Calculated properties

GaRuMg (space group Amm2, no. 38); r²SCAN; a-axis lattice constant: 4.190 Å; b-axis lattice constant: 3.223 Å; lattice constant c: 13.13 Å; calculated density: 7.311 g/cm^3; average nearest-neighbor distance: 2.627 Å
Al2SSe2 (space group P-3m1); r²SCAN+rVV10; bulk modulus B0: 41 GPa
KNaPH (space group P3m1), +3% uniaxial strain along [11-20]; BEEF-vdW; CBM effective mass: 0.25 m_e
AgCu3 (space group Pmmn, no. 59); PET-OMat-S (machine-learned potential) (remark: without LO-TO splitting); maximum zone-center phonon frequency (no LO-TO splitting): 217 cm⁻¹
CaLaGaSn (space group Amm2); HSE; cell volume per atom: 30 Å³/atom
NiPtCo2 (space group Amm2, no. 38); SevenNet-l3i5 (machine-learned potential); bulk modulus B0: 220 GPa
C2H5N3O3 (space group Cc, no. 9), at 4 GPa; HISS; calculated minimum direct band gap: 5.261 eV
B2SbAs (space group Cm, no. 8), Cm configuration, 56% heteroatomic pairs; PET-MAD-S 1.6 (machine-learned potential); cell volume per atom: 16 Å³/atom
Cu2Sb-type AlMnGe (space group P4/nmm, no. 129); LDA; cell volume per atom: 14 Å³/atom [lab value: volume = 15.15 Å³/atom (diffraction)]
wurtzite-stannite HgCu2GeS4 (space group Pmn21, no. 31); r²SCAN; cell volume per atom: 20 Å³/atom [lab value: HgCu2GeS4 (I-42m): volume = 19.84 Å³/atom (diffraction)]
Ti4Ba3SrO12 (space group Amm2, no. 38); r²SCAN; formation enthalpy: -3.5 eV/atom
In6P3AsSb2 (space group P3m1, no. 156); r²SCAN; calculated density: 5.212 g/cm^3; average nearest-neighbor distance: 2.618 Å; a-axis lattice constant: 4.349 Å; lattice constant c: 21.41 Å; mean bond length between the In site and its 4 nearest neighbours: 2.670 Å
Pd5Ag2S (space group I4mm); vdW-DF-C09; formation enthalpy: -0.1 eV/atom
Sn7Ni2La3 (space group Cmmm, no. 65), -2.4% uniaxial strain parallel to [010]; GGA-PBEsol; cell volume per atom: 24 Å³/atom
L12 InAg3, +3.6% strain along [111], no Poisson relaxation; HSE; N(E) within ~0.2 eV of EF: 0.257 states/eV per atom; average vF: 14.24 10⁵ m/s
PdK2Se2 (space group Cmc21, no. 36); GGA-PBEsol (remark: doubtful); reflectance at 589 nm: 40.44 %; Im(ñ) at 589 nm: 1.856
CuSr2O3 (space group Immm, no. 71), (100)-plane biaxial strain: +3%; r²SCAN; N(E) within ~0.2 eV of EF: 0.122 states/eV per atom; ΔE vs. the undeformed cell: 19.91 meV per atom; ⟨σ∥⟩ (tension positive): 7.142 GPa
Cu2ZnGeS4 (space group Pmn21), at 12 GPa; HSE; cell volume per atom: 17 Å³/atom
Rh3Mn2In (space group P4/mmm, no. 123), +1.6% strain along [001], no Poisson relaxation; LDA (VWN); total magnetic moment per atom: 1.4 μ_B/atom
LiO4Cl (space group P42/nmc, no. 137); GGA-PBEsol; static εr: 6
Co4Sc5Ge (space group P4/mmm, no. 123); r²SCAN; polycrystalline longitudinal sound velocity: 5.694 km s⁻¹; transverse elastic wave velocity in the polycrystal: 3.310 km s⁻¹; θD^el: 431.8 K
FeMoB2 (space group Pnma, no. 62); GGA-PBEsol; cell volume per atom: 9 Å³/atom
Zn3Hg4Te7 (space group R3m, no. 160), R3m configuration, 14% heteroatomic pairs; PET-OMAD-S (machine-learned potential); cell volume per atom: 32 Å³/atom
K2UO4 (space group I4/mmm), +1% biaxial strain in the (100) plane; DSH; calculated minimum direct band gap: 6.293 eV
Au3Ag5 (space group Amm2, no. 38); EAM (force field); cell volume per atom: 17 Å³/atom
Bi2Te3O10 (space group C2/c, no. 15), (001)-plane biaxial strain: -0.75%; HSE; calculated minimum direct band gap: 4.065 eV
W2TaC (space group Cmmm, no. 65); r²SCAN; cell volume per atom: 14 Å³/atom
Al4NiTi (space group I212121, no. 24); GGA-PBEsol; formation enthalpy: -0.3 eV/atom
C34H22S4 (space group C2/m, no. 12), at 1.5 GPa; rVV10 (remark: doubtful); CBM effective mass: 1.56 m_e
Ge3Sn3C4 (space group R3m, no. 160); r²SCAN; N(E) within ~0.2 eV of EF: 0.256 states/eV per atom
Ni4FeCo3 (space group Cm, no. 8); r²SCAN; total magnetic moment per atom: 1.4 μ_B/atom
RuLaBa2O6 (space group R-3, no. 148), +1.6% strain along [1-100], no Poisson relaxation; HSE; total magnetic moment per atom: 0.3 μ_B/atom